| compound | space group | measured | method | result |
|---|---|---|---|---|
| Cs2PbNiCl6 | Fm-3m | - | r2SCAN+U+rVV10 shifted to the HSE06 gap | long-wavelength limit of the optical refractive index n∞ 1.91; electronic dielectric constant 3.64; real refractive index (589 nm) 1.98; Abbe number 16; direct optical absorption onset E_onset at 1 μm⁻¹ 3.48 eV; computed absorption onset relative to the band gap 0.09 eV |
| Ce3NbO4S3 | Pbam | - | r2SCAN shifted to the HSE06 gap | long-wavelength limit of the optical refractive index n∞ 2.27; electronic dielectric constant 5.15; real refractive index (589 nm) 2.36; birefringence Δn at long wavelengths 0.081; birefringence at a wavelength of 589 nm 0.095; Abbe number 15 |
| AgTiTeO6 | C2/c | - | r2SCAN shifted to the HSE06 gap | long-wavelength limit of the optical refractive index n∞ 2.39; electronic dielectric constant 5.73; real refractive index (589 nm) 3.19; birefringence Δn at long wavelengths 0.292; birefringence at a wavelength of 589 nm 1.356; direct optical absorption onset E_onset at 1 μm⁻¹ 2.04 eV |
| TbErI6 | C2 | - | r2SCAN+rVV10 shifted to the HSE06 gap | long-wavelength limit of the optical refractive index n∞ 2.09; electronic dielectric constant 4.37; real refractive index (589 nm) 2.18; birefringence Δn at long wavelengths 0.035; birefringence at a wavelength of 589 nm 0.047; Abbe number 16 |
| lead sulphide | P63/mmc | PbS (Fm-3m): electronic permittivity = 17.2; PbS (galena, Fm-3m): refractive index = 4.3 (single crystal, absorbing crystal) | r2SCAN+rVV10 shifted to the HSE06 gap | long-wavelength limit of the optical refractive index n∞ 3.56; electronic dielectric constant 12.7; real refractive index (589 nm) 4.31; birefringence Δn at long wavelengths 0.625; birefringence at a wavelength of 589 nm 0.232; direct optical absorption onset E_onset at 1 μm⁻¹ 0.95 eV |
| C14H12O5S | P-1 | - | r2SCAN+rVV10 shifted to the HSE06 gap | long-wavelength limit of the optical refractive index n∞ 1.78; electronic dielectric constant 3.16; real refractive index (589 nm) 1.83; birefringence Δn at long wavelengths 0.429; birefringence at a wavelength of 589 nm 0.509; Abbe number 17 |
| Cs2TlHg2F7 | I4/mmm | - | r2SCAN shifted to the HSE06 gap | long-wavelength limit of the optical refractive index n∞ 1.68; electronic dielectric constant 2.84; real refractive index (589 nm) 1.71; birefringence Δn at long wavelengths 0.006; birefringence at a wavelength of 589 nm 0.006; Abbe number 34 |
| C18H6F18N2 | P-1 | - | r2SCAN+rVV10 shifted to the HSE06 gap | long-wavelength limit of the optical refractive index n∞ 1.63; electronic dielectric constant 2.67; real refractive index (589 nm) 1.67; birefringence Δn at long wavelengths 0.297; birefringence at a wavelength of 589 nm 0.356; Abbe number 20 |
| AgVOF4 | P21/c | - | r2SCAN shifted to the HSE06 gap | long-wavelength limit of the optical refractive index n∞ 1.90; electronic dielectric constant 3.61; real refractive index (589 nm) 1.98; birefringence Δn at long wavelengths 0.108; birefringence at a wavelength of 589 nm 0.122; Abbe number 14 |
| magnesia | P63mc | MgO (Fm-3m): refractive index = 1.7 (infrared material); MgO (phase not stated): electronic permittivity = 2.95 (optical frequencies) | r2SCAN shifted to the HSE06 gap | long-wavelength limit of the optical refractive index n∞ 1.64; electronic dielectric constant 2.68; real refractive index (589 nm) 1.66; birefringence Δn at long wavelengths 0.006; birefringence at a wavelength of 589 nm 0.007; Abbe number 43 |
| calcium selenite | Pnma | - | r2SCAN shifted to the HSE06 gap | long-wavelength limit of the optical refractive index n∞ 1.82; electronic dielectric constant 3.32; real refractive index (589 nm) 1.85; birefringence Δn at long wavelengths 0.144; birefringence at a wavelength of 589 nm 0.154; Abbe number 41 |
| NaLiGa2Si4O12 | C2 | - | r2SCAN shifted to the HSE06 gap | long-wavelength limit of the optical refractive index n∞ 1.66; electronic dielectric constant 2.76; real refractive index (589 nm) 1.68; birefringence Δn at long wavelengths 0.008; birefringence at a wavelength of 589 nm 0.008; Abbe number 75 |
| Ag2Hf(PO4)2 | P-3 | - | r2SCAN shifted to the HSE06 gap | long-wavelength limit of the optical refractive index n∞ 1.73; electronic dielectric constant 2.99; real refractive index (589 nm) 1.75; birefringence Δn at long wavelengths 0.009; birefringence at a wavelength of 589 nm 0.010; Abbe number 51 |
| Tl2TcBr2F4 | C2/m | - | r2SCAN+rVV10 shifted to the HSE06 gap | long-wavelength limit of the optical refractive index n∞ 2.06; electronic dielectric constant 4.24; real refractive index (589 nm) 2.15; birefringence Δn at long wavelengths 0.280; birefringence at a wavelength of 589 nm 0.352; Abbe number 15 |
| Na2SmYTe4 | P2/m | - | r2SCAN+rVV10 shifted to the HSE06 gap | long-wavelength limit of the optical refractive index n∞ 2.63; electronic dielectric constant 6.90; real refractive index (589 nm) 2.99; birefringence Δn at long wavelengths 0.169; birefringence at a wavelength of 589 nm 0.317; direct optical absorption onset E_onset at 1 μm⁻¹ 2.76 eV |
| C8H4CuN2O4 | Pnma | - | r2SCAN+rVV10 shifted to the HSE06 gap | long-wavelength limit of the optical refractive index n∞ 2.06; electronic dielectric constant 4.24; real refractive index (589 nm) 2.58; birefringence Δn at long wavelengths 0.464; birefringence at a wavelength of 589 nm 1.140; direct optical absorption onset E_onset at 1 μm⁻¹ 2.26 eV |